Simulation summary

compound, symmetry, system, theory, remark, result, observed
Fe2Co3Pd4, C2/m, -, PET-OMat-S (machine-learned potential), -, V/N 13.3 Å^3/atom, -
InAl₅P₂As₄, Cm, -, PBEsol+D3, -, theoretical minimum direct band gap 1.513 eV, -
HfZrFe4, P-3m1, -, PBEsol, -, V/N 13.7 Å^3/atom, -
davemaoite (calcium metasilicate), Pm3̄m, -2.25% equibiaxial strain in (001), WC, -, hole effective mass (harmonic mean over directions) 0.858 m₀; E(ε) − E(0) 12.68 meV/atom; direction-averaged in-plane stress σip (positive for tension) -10.18 GPa, -
C₄N₅Se₃, P1̄, -, r²SCAN+D3(BJ), -, V/N 14.6 Å^3/atom, -
Zr4CdC3, P63/mmc, -, r2SCAN, -, ΔEf -0.89 eV atom⁻¹, -
V₄Pd₃Pt, Fmm2, lattice fixed to that of Ti₄Pd₃Pt, SOGGA, -, density of electronic states g(E) within roughly 0.2 eV on either side of the Fermi level 1.219 states/eV per atom; spin polarization near the Fermi level -17.02 %; maximum site-projected spin moment 0.442 μ_B, -
UCdO₄, R3̄m, "biaxially strained by +4.5% in the (0001) plane, cell otherwise fixed", r²SCAN+SOC, -, theoretical minimum direct band gap 2.076 eV, -
ZnGa₂S₂TeSe, P1, +0.8% axial strain in the [001] direction, HSE06, -, maximum first-shell Ga–neighbour separation r_max 2.602 angstrom; average lateral strain -0.236 %, -
MnNi₂, C2/m, +2.25% axial strain in the [010] direction, N12, -, density of electronic states g(E) within roughly 0.4 eV on either side of the Fermi level 1.193 states/eV per atom; maximum site-projected spin moment 2.967 μ_B, -
ordered In₀.₅Al₀.₅Te, I4̄2d, -, PBEsol, doubtful: the cell is unstable against strain in DFT, stiffness matrix element C11 53.81 GPa; stiffness matrix element C12 35.66 GPa; stiffness matrix element C13 14.57 GPa; stiffness matrix element C33 20.84 GPa; stiffness matrix element C44 8.34 GPa, -
Au₂CdGeS₄, Amm2, -, r2SCAN, -, density of electronic states g(E) within roughly 0.2 eV on either side of the Fermi level 0.164 states/eV per atom, -
BaPd₂As₂, C2/m, P = 3 GPa, r2SCAN, -, theoretical Eg 0.00 eV, "BaPd2As2 (P4/mmm) at ambient pressure: band gap = 0 eV (a metal, no gap)"
Ge₆Si₅C₃, Cm, -, SevenNet-0 (machine-learned potential), doubtful: it relaxed to a cell whose proportions differ from the given one's by over 8%, V/N 16.6 Å^3/atom, -
YAgGa, C2/m, -, PBEsol, -, density of electronic states g(E) within roughly 0.2 eV on either side of the Fermi level 0.500 states/eV per atom; VRH shear modulus G 43.59 GPa; aggregate Young's modulus Y (VRH) 112.0 GPa; Poisson's ratio (Voigt–Reuss–Hill average) 0.285; longitudinal wave velocity of the polycrystalline aggregate 4.476 km/s; isotropic aggregate VS 2.454 km/s, -
Li2SiTe3, Imm2, -, HSE06, -, V/N 29.3 Å^3/atom, -